Calculated properties

| formula | symmetry | system | method | remark | result | experiment |
|---|---|---|---|---|---|---|
| ThSnOS2 | P4/nmm | compare: mixture | DFT-PBE | - | volume per atom (PBE) 21.42 Å^3/atom; energy of formation calculated with the PBE functional -1.961 eV per atom | - |
| LaPdAl | P-62m | - | DFT-r2SCAN | - | net spin moment 0.00 μ_B/atom | - |
| K2HgIBr3 | P21 | - | r²SCAN+rVV10 | - | volume per atom 35.4 Å^3/atom | - |
| CsHoS2 | P63/mmc | - | DFT-HSE06 | 4f levels left out | calculated band gap 2.99 eV | - |
| Mn2CoGe2 | Pmma | - | DFT-r2SCAN | - | signed distance to the hull of all other phases (positive above) 34 meV per atom; DOS at the Fermi level 0.42 per eV per atom | - |
| Sr3Cr2Ir2O12 | Pn-3m | - | DFT-r2SCAN | - | net spin moment 0.00 μ_B/atom | - |
| Li5CoN3 | C2/m | - | DFT-r2SCAN | - | net spin moment 0.00 μ_B/atom | - |
| BaHfF6 | R-3 | - | DFT-r2SCAN | - | mass per unit volume 6.02 g/cm^3; signed distance to the hull of all other phases (positive above) 30 meV per atom; E_coh per atom 5.87 eV per atom | - |
| Pb2PoBr2 | R-3m | - | rev-vdW-DF2 | - | E_f -0.62 eV per atom | - |
| ScMgPd | P-62m | - | DFT-r2SCAN | - | E_f -0.61 eV per atom | - |
| SrCaSb | P4/nmm | - | r²SCAN+rVV10 | - | volume per atom 33.8 Å^3/atom | - |
| Ba2PbThO6 | Fm-3m | - | DFT-r2SCAN | - | E_f -2.76 eV per atom | - |
| CaMo2O7 | Cmme | - | DFT-r2SCAN | - | shear modulus 17 GPa; elastic modulus (E) 40 GPa | - |
| Na2H2S3O10F2 | P1 | - | DD-r²SCANH | - | calculated band gap 11.12 eV | - |
| LiSc2SbO6 | Pmn21 | - | DFT-PBEsol | - | volume per atom 11.6 Å^3/atom | - |
| Ca6La3Os | P21/m | - | DFT-r2SCAN | - | volume per atom 40.9 Å^3/atom | - |
| HfSiTe4 | Cmc21 | - | r²SCAN+rVV10 | - | mass per unit volume 6.84 g/cm^3; signed distance to the hull of all other phases (positive above) 30 meV per atom; E_coh per atom 4.09 eV per atom | - |
| GaO(OH) | Pca21 | - | DFT-HSE06 | - | calculated band gap 5.11 eV | GaO(OH) (α, orthorhombic, Pnma): optical gap = 5.27 eV (direct allowed, sol-gel film on quartz annealed at 300 C, UV-VIS absorption) |
| Ba2Ni3F12 | R-3 | - | r²SCAN+U | the magnetic order is undecided | net spin moment 0.24 μ_B/atom | - |
| Sr2TiGeO6 | Fm-3m | - | GW (G0W0@r²SCAN) | - | calculated band gap 4.84 eV | - |
| CaAu2O4 | I41/a | - | r²SCAN+rVV10 | - | shear modulus 55 GPa; elastic modulus (E) 142 GPa | - |
| Ba3InO4Cl | P-43m | - | a learned potential, harmonic, on a structure that the potential relaxed and DFT didn't | - | minimum optical mode frequency at Γ from a machine-learning force field (MLFF, imaginary modes negative) 68 1/cm; highest Γ-point phonon frequency without LO-TO splitting (machine-learning potential) 552 1/cm; minimum phonon frequency over cell-doubling q-points with a machine-learned interatomic potential (negative values denote imaginary frequencies) -12 1/cm; largest imaginary phonon frequency from a machine-learning potential (given as negative, 0 if none) -12 1/cm; highest phonon frequency from a machine-learned interatomic potential 553 1/cm | - |
| alpha-YSF | - | - | DD-r²SCANH with spin-orbit coupling | - | bandgap difference (lowest direct − fundamental, DD-r2SCANH) 0.00 eV | - |
| L12 Ni3Al | - | - | DFT-r2SCAN | - | shear modulus 102 GPa; elastic modulus (E) 261 GPa | shear modulus = 77 GPa (γ', polycrystalline average), Young's modulus = 203.1 GPa (cubic L12, ceramic, 300 K) |
| Cs2PbBrF5 | Cm | - | r²SCAN+rVV10 | - | volume per atom 23.8 Å^3/atom | - |
| sulvanite (Cu3VS4) | - | - | DFT-r2SCAN | - | ε∞ (r2SCAN) 6.83 | - |
| Ba2CdB6O12 | R-3 | - | G0W0@r²SCAN, before the exciton | - | calculated G₀W₀ quasiparticle gap (excitonic effects neglected) 7.38 eV | - |
| Co5Ga3 | Pbam | - | DFT-r2SCAN | - | calculated band gap 0.00 eV | - |
| LiAgI2 | I41/amd | - | DFT-r2SCAN | - | E_f -0.81 eV per atom | - |
| SrMnOS | P63mc | - | DFT-r2SCAN | - | net magnetization μ₀M with unconstrained spin directions 0.00 T; net magnetization per magnetic atom after relaxation of the spin directions 0.00 μB | - |
| BaMnBiF | P4/nmm | - | DFT-r2SCAN | - | site magnetic moment (max.) 4.29 μB; saturation magnetization 0.00 T; min(E_non-FM) − EFM -283 meV per magnetic atom | - |
| SiI3 | R-3 | - | r²SCAN+D4 | - | lattice energy (E_latt) 94.7 kJ/mol | - |